Calculated properties

orthorhombic TaWMo2P4 (Amm2)
functional: GGA-PBEsol
ΔE_f: -0.75 eV/atom

trigonal ordered GaTe0.5Se0.25S0.25 (P3m1), +2.4% biaxial strain in the (0001) plane
functional: PBEsol0
remark: doubtful: the step to a band edge, which was taken from another method's bands, may not hold here
calculated minimum direct band gap: 0.827 eV

trigonal Zn5HgS3Te3 (P3m1)
functional: LDA
volume: 24.3 Å^3/atom

orthorhombic Cs2PbSnIBr5 (Pmmm)
functional: GGA-PBEsol
ΔE_f: -1.34 eV/atom

2H-LiNbS2, at 2 GPa
functional: MACE-MPA-0 (machine-learned potential)
volume: 15.6 Å^3/atom
experiment: LiNbS2 (P63/mmc) at ambient pressure: volume = 15.49 Å³/atom (diffraction)

orthorhombic Th2CeO6 (Immm), -1.6% uniaxial strain along [001]
functional: GGA-PBEsol
calculated E_g: 1.99 eV

Si2GeSn (P3m1), +1% uniaxial strain along [0001]
functional: GFN1-xTB (tight binding)
volume: 25.0 Å^3/atom

tetragonal Ba2ScNbO6 (P4/mmm)
functional: r²SCAN
remark: doubtful
m_h* (harmonic average over directions): 1.653 m_0

NbSe2, 2D sheet
functional: GGA-PBEsol
WF: 5.57 eV

cubic Sr2TiMnO6 (Fm-3m)
functional: LDA
cell parameter a: 7.592 Å
calculated density: 5.678 g/cm3
average distance from each atom to its closest neighbor: 2.036 Å
shortest bond length from Ti to its first coordination sphere: 1.929 Å
first-shell Ti bond distance (max.): 1.929 Å

polar orthorhombic ZrO2, +2.4% uniaxial strain along [001], other dimensions held
functional: rigid-ion Morse (force field)
total energy per atom referenced to zero strain: 9.861 meV per atom
uniaxial stress (tension positive): 11.40 GPa

trigonal ordered Ge0.25Si0.75C (P3m1), -0.5% biaxial strain in the (0001) plane
functional: HSE06@PBE
calculated minimum direct band gap: 4.381 eV

orthorhombic HfTi2Si3 (Cmmm)
functional: GGA-PBEsol
ΔE_f: -0.57 eV/atom

Ge3Si3N8 (Pm), -2% biaxial strain in the (001) plane
functional: GGA-PBEsol
remark: doubtful
m_h* (harmonic average over directions): 1.514 m_0

rhombohedral LuAlO3 (R3c)
functional: MACE-MPA-0 (machine-learned potential)
ΔE_f: -3.47 eV/atom

monoclinic GeSi2O6 (C2), +4.5% shear strain between [010] and [100]
functional: AM05
calculated minimum direct band gap: 4.840 eV

tetragonal HfWFe2 (P4/mmm)
functional: LAK
density of states within about 0.2 eV of the Fermi energy: 0.754 states/eV per atom
average Fermi velocity: 3.113 10⁵ m/s
spin polarisation near the Fermi level: 15.33 %
largest single-site spin moment (m_max): 2.060 μ_B

Zr3Nb3SnSb (R3)
functional: GGA-PBE
remark: doubtful: it includes the strain energy of another functional's geometry
ΔE_f: -0.26 eV/atom

rhombohedral Ge5HfN8 (R-3m)
functional: GGA-PBEsol
conduction-band effective mass: 0.17 m_0

trigonal ordered Bi2NbTe2.5Se0.5 (P3m1)
functional: PBE+D3(BJ)
volume: 26.9 Å^3/atom

cubic Pb3WS6 (Fm-3m)
functional: GGA-PBEsol
remark: doubtful
density of states within about 0.2 eV of the Fermi energy: 0.365 states/eV per atom

rhombohedral ordered In0.4Ga0.4Al0.2P (R3m)
functional: GGA-PBE
volume: 23.1 Å^3/atom

orthorhombic Ag5PS4I2 (Amm2), +1% biaxial strain in the (001) plane
functional: GGA-PBEsol
first-shell I bond distance (max.): 3.161 Å
strain perpendicular to the (001) plane: -1.700 %

rhombohedral Sc4YN5 (R-3m)
functional: GGA-PBEsol
remark: doubtful: it includes the strain energy of another functional's geometry
ΔE_f: -2.02 eV/atom